DFT results

| compound | space group | system | method | remark | computed bandgap energy [eV] | experiment |
|---|---|---|---|---|---|---|
| tantalum niobium carbide TaNb2C3 | P-62c | - | HSE06 | - | 0.00 | - |
| NiAs-type scandium monotelluride | P63/mmc | ε_biax = +2% in the (11-20) plane, all other strains zero | OFR2 | - | 0.00 | - |
| KNO2 (potassium nitrite) | Cm | - | DD-PBE0 | - | 7.75 | - |
| Ra2YPO6 | Fm-3m | - | DSH | - | 7.50 | - |
| K2GeBr4 | C2/m | - | r2SCAN+D3(BJ) | - | 2.62 | - |
| TaIrSn | F-43m | - | HSE06 | - | 1.63 | optical gap = 2.4 eV (diffuse reflectance) |
| TlInSeCl6 | I-4 | -2.4% uniaxial strain parallel to [001] | r2SCAN | - | 2.23 | - |
| PNO | Cc | - | HSE06 | - | 6.73 | - |
| Mg2Mn2S3Se | R3m | - | HSE06 | not the ground state | 2.20 | - |
| indium aluminum nitride InAl3N4 | P3m1 | keeping the GaAl3N4 lattice | evGW0@PBEsol | - | 3.17 | - |
| V2Ni3Pd intermetallic | Pmm2 | - | HSE06 | - | 0.00 | - |
| Ti2InC MAX phase | - | ε_biax = +3.6% in the (10-10) plane, all other strains zero | r2SCAN+rVV10 | - | 0.00 | unstrained Ti2InC (P63/mmc): band gap = 0 eV (a metal, no gap) |
| Ta3W2Ti intermetallic | P3m1 | - | HSE06 | - | 0.00 | - |
| FeSi2 | P42/mnm | on the lattice of FeGe2 | GW (G0W0@HSE06) | - | 1.33 | unstrained FeSi2 (beta (orthorhombic), Cmce): band gap = 0.81 eV (single crystal, 4 K, optical transmission) |
| indium gold antimonide InAuSb2 | P3m1 | keeping the InGaSb2 lattice | BLYP | - | 0.00 | - |
| SiH3Br | Cmc21 | at 4 GPa | LDA (VWN) | - | 3.93 | - |